At the r²SCAN+rVV10 level, CoPt3O6 (Cmmm) (at 4 GPa) (remark: not the ground state) shows a volume per atom of 10.9 Å³/atom. At the HSE06 level, ScIrCoIn (I-4m2) shows a volume per atom of 15.7 Å³/atom. At the MS-B86bl level, IrPt4 (I4/m) shows a volume per atom of 14.7 Å³/atom. According to HSE06, ordered NaBr0.75I0.25 (Pm-3m) has a volume per atom of 28.9 Å³/atom. According to PBEsol, Ba3PtAu2As3 (R32) has a volume per atom of 26.2 Å³/atom. According to LDA, manganese diphosphide (MnP2) (P6/mmm) (remark: not the ground state; doubtful: it relaxed to a cell whose proportions differ from the given one's by over 8%) has a volume per atom of 12.3 Å³/atom. At the LDA level, rocksalt hafnium nitride (+2% (111) biaxial strain) shows a volume per atom of 11.4 Å³/atom. As measured, unstrained HfN (Fm-3m) has a volume of 11.53 Å³/atom (diffraction). According to r2SCAN, ScAl2GaN4 (Pmm2) has a volume per atom of 11.6 Å³/atom.